- rhombohedral ZIS: LDA average volume per atom 22.1 Å^3/atom; vs experimental value: volume = 22.65 Å³/atom (diffraction)
- V2WTaSe8 in #44, spin-unpolarized: rVV10 average volume per atom 21.2 Å^3/atom
- AuRh6Co in #123: BEEF-vdW (remark: not the ground state) density of states within about 0.4 eV of the Fermi energy 1.506 states/eV per atom, maximum spin magnetic moment on a single atom 1.832 μB
- La2AsBr2 in #164: r2SCAN+D3(BJ) mass per unit volume 5.261 g/cc, average nearest-neighbor distance 3.039 angstrom, length of lattice vector a 4.315 angstrom, c 10.03 angstrom, mean distance between the arsenic site and the 6 closest atoms 3.007 angstrom
- TaBi2NaO6 in #146, 46% unlike-species pairs, R3 ordering: r2SCAN-L (remark: doubtful: it includes the strain energy of another functional's geometry) ΔE relative to the R3 ordered structure (100% unlike pairs) 39.82 meV per atom
- Ba2SrRuO6 in Fm-3m: MS-PBEl theoretical electronic band gap 0.00 eV
- In6As5Sb in #156: PBEsol enthalpy of formation -0.16 eV per atom
- Ga2HgTe2Se2 in #1: HSE03 theoretical electronic band gap 1.37 eV